Calculated properties

La1 Mn4 Zr1 [F-43m, cubic], superlattice period 1 + 1
functional: PET-OMat-S (machine-learned potential)
shear modulus (Hill average): 22.28 GPa
Young's modulus (Hill average): 61.75 GPa
highest zone-centre vibration of the computed cell: 241.8 cm⁻¹
Poisson's ratio (Hill average): 0.386
longitudinal speed of sound in a polycrystal: 3.923 km/s
transverse speed of sound in a polycrystal: 1.692 km/s

Hg5 S2 Te4 Zn1 [P3m1, trigonal]
functional: Stillinger-Weber (force field)
volume: 29.6 Å³/atom

Ga2SeS [P63mc]
functional: rev-vdW-DF2
electron effective mass: 0.15 m_e

Mg1 O6 Si2 Sn1, 2D slab, two monolayers in the same orientation, tin above magnesium
functional: rev-vdW-DF2
binding energy of the two layers: 0.265 J/m²

Lu1 S4 Ta1 [P2/m, monoclinic]
functional: DFT (LDA)
remark: doubtful: it includes the strain energy of another functional's geometry
formation energy: -1.43 eV/atom

Ba1 Cu1 O3 Sr1 [Pmmm, orthorhombic], superlattice period 1 + 1
functional: DFT (r2SCAN)
volume: 15.8 Å³/atom

Pd2 Pt1 Yb1 [P4/mmm, tetragonal]
functional: DFT (r2SCAN)
remark: doubtful: two programs disagree under PBEsol
lattice constant a: 4.077 Å
lattice constant c: 3.938 Å
mean distance to the nearest neighbour: 2.834 Å
mean distance from Pd to its 12 nearest neighbours: 2.850 Å

Al2 Cd1 Y3 [P4/mmm, tetragonal]
functional: hybrid DFT (HSE06)
density of states within about 0.4 eV of the Fermi level: 0.393 states/eV per atom
highest zone-centre vibration of the computed cell: 231.9 cm⁻¹

WPt4 [I4/m]
functional: vdW-DF-C09
density of states within about 0.4 eV of the Fermi level: 0.823 states/eV per atom

Cr4 Nb1 V1 [F-43m, cubic], superlattice period 1 + 1
functional: DFT (r2SCAN)
remark: doubtful: two programs disagree under PBEsol
refractive index at 589 nm: 4.951
extinction coefficient at 589 nm: 4.935

Ba2 Mg1 S4 Sr1 [P2/m, monoclinic]
functional: HSE12
theoretical band gap: 3.30 eV

Ag2 Al1 O4 Sc1 [P2/c, monoclinic], superlattice period 2 + 2
functional: hybrid DFT (HSE06)
formation energy: -2.18 eV/atom

Br2 I1 La1 [P21/m, monoclinic]
functional: MACE-MPA-0 (machine-learned potential)
formation energy: -2.05 eV/atom

GaAlO3 [R3c]
functional: hybrid DFT (HSE06)
formation energy: -2.57 eV/atom

Ag2 S1 Si1 Te2 [Cmc21, orthorhombic]
functional: DFT-PBEsol
volume: 25.9 Å³/atom

Au1 Zn2 [Fm-3m, cubic]
functional: DFT (LDA)
density of states within about 0.4 eV of the Fermi level: 0.354 states/eV per atom

laitakarite (Bi4Se2S)
functional: rVV10
formation energy: -0.30 eV/atom

P1 S1 U1 [P4/nmm, tetragonal]
functional: DFT (LDA)
density of states within about 0.4 eV of the Fermi level: 1.684 states/eV per atom
spin polarisation near the Fermi level: 53.90 %
largest spin moment on one atom: 1.592 μB
lab value: ordered moment = 1.6 μB (ZrSiS type, for U)

Ti2Pd2SiGe [P21/m], 2 + 2 superlattice
functional: PET-OMat-S (machine-learned potential)
shear modulus (Hill average): 69.54 GPa
Young's modulus (Hill average): 181.7 GPa
highest zone-centre vibration of the computed cell: 382.5 cm⁻¹
Poisson's ratio (Hill average): 0.306
longitudinal speed of sound in a polycrystal: 5.813 km/s
transverse speed of sound in a polycrystal: 3.071 km/s

Au2 Li2 S1 Se1 [Amm2, orthorhombic], superlattice period 1 + 1
functional: TM
electron effective mass: 0.44 m_e

Co1 Ni1 Pt2 Ru2 V2 [Pmmm, orthorhombic], superlattice period 2 + 2
functional: DFT-PBEsol
formation energy: -0.32 eV/atom

Mn1 S1 Se1 [P3m1, trigonal], superlattice period 1 + 1
functional: r2SCAN+rVV10
density: 4.719 g/cm³
mean distance to the nearest neighbour: 2.395 Å
lattice constant a: 3.468 Å
lattice constant c: 5.606 Å
mean distance from S to its 3 nearest neighbours: 2.356 Å
mean distance from Se to its 3 nearest neighbours: 2.472 Å

Li1 Ni3 [Pm-3m, cubic]
functional: SCAN+rVV10
formation energy: 0.06 eV/atom

Fe3Pd2Pt2Ni [I4mm], 1 + 1 superlattice
functional: DFT-PBEsol
bulk modulus: 217 GPa

Sc2SiSe [Cmcm]
functional: DFT-PBEsol
theoretical band gap: 0.00 eV

Pt1 Te1 [P63/mmc, hexagonal]
functional: SCAN
theoretical band gap: 0.00 eV
lab value: Pt1 Te1 (R-3m): band gap = 0 eV (a metal, no gap)

YInAl2 [P4/mmm]
functional: hybrid DFT (HSE06)
formation energy: -0.45 eV/atom

Ag2 Au1 Pt1 [R-3m, rhombohedral], superlattice period 1 + 1
functional: EAM (force field)
shear modulus (Hill average): 41.78 GPa
Young's modulus (Hill average): 115.1 GPa
elastic constant C11: 260.2 GPa
elastic constant C12: 148.8 GPa
elastic constant C13: 107.5 GPa
elastic constant C33: 189.8 GPa

As2 Nb1 [C2/m, monoclinic]
functional: DFT (r2SCAN)
volume: 18.2 Å³/atom
lab value: volume = 18.01 Å³/atom (295 K, diffraction)

Cd4 Co1 Cu3 [P4/mmm, tetragonal]
functional: hybrid DFT (HSE06)
density of states within about 0.4 eV of the Fermi level: 0.227 states/eV per atom
spin polarisation near the Fermi level: -6.44 %
largest spin moment on one atom: 1.988 μB

Cd1 Mg2 Ti1 [P4/mmm, tetragonal]
functional: DFT (LDA)
remark: doubtful: it includes the strain energy of another functional's geometry
formation energy: 0.02 eV/atom

N1 Sn1 Ti3 [Cmcm, orthorhombic]
functional: DFT-PBEsol
formation energy: -1.12 eV/atom